Computed values

Formula  Symmetry  Case  experimental value  Theory  Remark  Result
GaAlTe2  -  sheet  -  optB86b-vdW  -  computed band gap 1.8 eV
spinel Cd₂SnO₄  -  -  Cd2SnO4 (Pbam): volume = 12.51 Å³/atom (diffraction)  SevenNet-l3i5 (machine-learned potential)  -  volume per atom 15 A^3/atom
GeSi₃O₈  #65  neutral vacancy on the O sublattice (VO) (site 2 of 3), 24-atom supercell, referenced to the pure elements  -  optB86b-vdW  doubtful: it includes the strain energy of another functional's geometry  ΔEf 5.3 eV
monoclinic InSe  C2/m  -  -  r2SCAN+D3(BJ)  -  volume per atom 27 A^3/atom
Cu  #225  neutral interstitial O atom (Oᵢ), 27-atom supercell, referenced to the pure elements  -  DFT-LDA  doubtful  ΔEf -0.1 eV
Al₂Cu  #164  Zn on the Al site (ZnAl), 1 out of 18  -  DFT (PBEsol)  -  substitutional energy 0.2 eV
AuAg₃  #166  -  -  DFT (PBEsol)  -  enthalpy of formation 0.0 eV atom⁻¹
Fe₃CoNi₂  #47  Ga on the Ni site (GaNi), 1 out of 12  -  DFT (PBE)  -  substitutional energy -0.4 eV
Sc₂InAlO₆  #146  -  -  r2SCAN meta-GGA  -  lattice constant a 5.237 Å; c 14.00 Å
AlVC2  P3m1  Ti substituting for V (5-fold site), under +2% of biaxial strain in the (0001) plane (on the ordered crystal's own axes), 1 in 8  -  DFT (PBEsol)  -  substitutional energy -0.5 eV
TaWMo₂S₈  #156  neutral Ta antisite on the Mo site (TaMo) (site 1 of 2), periodic cell with 36 atoms  -  rev-vdW-DF2  -  DOS within ~0.4 eV of EF 0.292 states/eV per atom
(110)-oriented PtAgCuZn surface  #25  slab thickness = 6.7 Å  -  r2SCAN meta-GGA  -  DOS within ~0.2 eV of EF 0.393 states/eV per atom
Ge4Si  C2/m  (100) surface, 11.5 Å film, hydrogen-capped  Si0.2Ge0.8 (hexagonal (lonsdaleite, 2H) random alloy, P63/mmc): band gap = 0.57 eV (nanostructure, 4 K, photoluminescence)  DFT (PBEsol)  -  computed min. direct gap 1.071 eV
(112̄0)-oriented Y₂CH₂ surface  #164  slab thickness = 7.3 Å  -  DFT (PBE)  -  computed min. direct gap 0.207 eV
In₂MnFeO₆  #187  neutral O self-interstitial (Oᵢ), periodic cell with 30 atoms  -  r2SCAN meta-GGA  not the ground state; doubtful  DOS within ~0.4 eV of EF 0.122 states/eV per atom; near-EF spin polarization 22.56 %
(100)-oriented t-HfO₂ surface  -  slab thickness = 8.9 Å  HfO2 (phase not stated): electron affinity = 2.7 eV  LAK  -  EA 1.7 eV
SiGe₅N₈  #6  -  -  PBE0@PBE  -  computed largest energy gap near the Fermi level 4.540 eV; computed energy of the lowest unoccupied state relative to the highest occupied state 4.540 eV
Hf₃S₄  #12  -  -  PET-MAD-S 1.6 (machine-learned potential)  -  volume per atom 19 A^3/atom
Sc₃Ta₃AlGaN₂  #38  -  -  PET-OMAD-S (machine-learned potential)  -  bulk modulus B0 139 GPa
Ga4AlAs5  Cm  (010) surface, 8.2 Å film  -  DFT (PBE)  -  EA 4.0 eV
LiYAlSi2  Imm2  -  -  DFT (PBEsol)  -  DOS within ~0.2 eV of EF 0.473 states/eV per atom
(110)-oriented chalcopyrite CuAlS₂ surface  -  slab thickness = 3.8 Å  -  DFT (PBE)  -  IP 5.9 eV
AlInP₂  #115  -  -  GFN1-xTB (tight binding)  -  formation energy referenced to the F4̄3m phases of InP and AlP -192.9 meV/atom
TiO₂-II  #60  neutral interstitial Li atom (Liᵢ), periodic cell with 24 atoms  TiO2 (Pbcn): optical gap = 3.18 eV (nanostructure, roughly, taken as an indirect gap, at an unstated temperature, by EELS and diffuse reflectance, on a nanocrystalline powder)  DFT (PBE)  -  computed largest energy gap near the Fermi level 2.528 eV; computed energy of the lowest unoccupied state relative to the highest occupied state 0.000 eV
TiPtSiGe  Pmn21  (100) surface, 7.2 Å film  -  r2SCAN meta-GGA  -  work function 4.5 eV
2H-WSe₂  -  neutral vacancy on the Se sublattice (VSe), W-rich environment, 24 atoms per supercell  -  DFT-LDA  doubtful: it includes the strain energy of another functional's geometry  ΔEf 2.6 eV
(112̄0)-oriented In₂GaSb₃ surface  #156  slab thickness = 9.0 Å  -  AM05  -  surface energy 0.4 J/m2
BP  #156  C on the P site (CP) (site 1 of 2), 1 out of 18  -  rev-vdW-DF2  -  cell spin magnetic moment 0.902 Bohr magnetons; maximum site-projected spin moment 0.034 Bohr magnetons
Cd₂GeSiO₆  #14  -  -  DFT (PBEsol)  -  hole effective mass mh* harmonically averaged over directions 1.541 m_e
AlGa₃P₄  #111  Ge on the P site (GeP), +2.4% (001) epitaxial strain, dopant fraction 1/16  -  DFT (PBEsol)  -  lattice constant a 5.576 Å; c 5.349 Å; mean distance between the dopant and its 4 nearest neighbours 2.423 Å; relative change in mean atomic volume 0.444 %
Ba-I  -  -  bulk modulus = 9.6 GPa (bcc)  DFT (PBEsol)  -  bulk modulus B0 9 GPa
TiPtS₄  #164  neutral Pt antisite on the Ti site (PtTi), 24-atom supercell, referenced to the pure elements  -  PBE+D3(BJ)  -  ΔEf 3.4 eV